PET-OMat-S+D3(BJ) (machine-learned potential) run on monoclinic C12H14N4O2 (P2_1/c), at 4.5 GPa finished: volume = 7.4 Å³ per atom; vs observed: C12H14N4O2 (P21/c) at ambient pressure: volume 9.33 Å³/atom (288 K, diffraction)
SevenNet-0 (machine-learned potential) run on trigonal In3Ni2 (P-3m1), +0.75% uniaxial strain along [11-20] finished: volume = 18.1 Å³ per atom; vs observed: unstrained In3Ni2 (P-3m1): volume 17.65 Å³/atom (diffraction)